{"formula": "cubic Ba₂HfNbO₆", "sg": "Fm-3m", "xc": "BLYP", "theoretical E_gap [eV]": 0.0}
{"formula": "orthorhombic Hf₃Zr₂MnGaSb₂", "sg": "Amm2", "case": "spins ferromagnetic", "xc": "GGA-PBEsol", "theoretical E_gap [eV]": 0.0}
{"formula": "monoclinic NiIrGe₂", "sg": "P2₁/m", "xc": "TM", "theoretical E_gap [eV]": 0.0}
{"formula": "hcp Cd", "sg": "P63/mmc", "case": "at 4.5 GPa", "xc": "GGA-PBEsol", "theoretical E_gap [eV]": 0.0, "observed": "Cd (P63/mmc) at ambient pressure: band gap = 0 eV (a metal, no gap)"}
{"formula": "CoNi7", "sg": "P-6m2", "xc": "HSE", "theoretical E_gap [eV]": 0.0}
{"formula": "tetragonal Ga₃In₂P₂Sb₃", "sg": "I-4m2", "xc": "CAM-B3LYP", "remark": "doubtful: differences from other cells or methods may come from unequal k-meshes, smearings or other settings", "theoretical E_gap [eV]": 3.4}
{"formula": "trigonal Ta₂TiSiC₄", "sg": "P3m1", "xc": "N12-SX", "theoretical E_gap [eV]": 0.0}
{"formula": "Rb2MgF2I2", "sg": "I4/mmm", "xc": "GGA-PBEsol", "theoretical E_gap [eV]": 3.3}
{"formula": "tetragonal Nb₃Fe₂Cu", "sg": "P4/mmm", "xc": "PBEsol+SOC", "theoretical E_gap [eV]": 0.0}
{"formula": "TaAl2O4", "sg": "Imma", "case": "on the lattice of TaGa2O4", "xc": "HSE", "theoretical E_gap [eV]": 0.0}
{"formula": "trigonal SrBi₂O₆", "sg": "P-31m", "case": "at 5 GPa", "xc": "MS-PBEl", "theoretical E_gap [eV]": 1.6, "observed": "SrBi2O6 (P-31m) at ambient pressure: optical gap = 2.0 eV (diffuse reflectance)"}
{"formula": "ZrAs2O6F2", "sg": "P-3m1", "case": "-2.4% uniaxial strain along [0001]", "xc": "rev-vdW-DF2", "theoretical E_gap [eV]": 3.5}
{"formula": "BaCeCo2O6", "sg": "P4/mmm", "xc": "rev-vdW-DF2", "theoretical E_gap [eV]": 0.0}
{"formula": "Mn2CrTe6", "sg": "C2/m", "xc": "DFT-LDA", "theoretical E_gap [eV]": 0.0}
{"formula": "IrRhZnAl", "sg": "F-43m", "xc": "AM05", "theoretical E_gap [eV]": 0.0}
{"formula": "Ga3AlPAs3", "sg": "Pmm2", "xc": "GGA-PBEsol", "theoretical E_gap [eV]": 1.0}
{"formula": "monoclinic C₂₄H₂₈N₂O₄", "sg": "C2/c", "xc": "r²SCAN+D3(BJ)", "theoretical E_gap [eV]": 1.8}
{"formula": "rhombohedral RaPtCl₆", "sg": "R-3m", "case": "+0.75% biaxial strain in the (0001) plane", "xc": "LAK", "theoretical E_gap [eV]": 2.1}
{"formula": "orthorhombic Zn₃SSeTe", "sg": "Imm2", "case": "+3% uniaxial strain along [010]", "xc": "GGA-PBEsol", "theoretical E_gap [eV]": 1.0}
{"formula": "hexagonal B₂Cl₃I₃", "sg": "P-6", "case": "at 1 GPa", "xc": "DFT-LDA", "theoretical E_gap [eV]": 2.3}
{"formula": "triclinic C₄H₅IN₂O", "sg": "P-1", "case": "-4.5% biaxial strain in the (010) plane, other dimensions held", "xc": "r²SCAN+D3(BJ)-ATM", "theoretical E_gap [eV]": 3.6}
{"formula": "monoclinic Zn₂SeTe", "sg": "Cm", "xc": "GGA-PBEsol", "theoretical E_gap [eV]": 0.5, "observed": "ZnSe0.5Te0.5 (alloy, F-43m): band gap = 2.3 eV"}
{"formula": "SrMg2Ir4Si4", "sg": "I-42m", "case": "-3% uniaxial strain along [100]", "xc": "HSE", "theoretical E_gap [eV]": 0.0}
{"formula": "trigonal GaAl₃SbAs₃", "sg": "P3m1", "case": "+1.2% biaxial strain in the (0001) plane", "xc": "HSE", "theoretical E_gap [eV]": 0.6}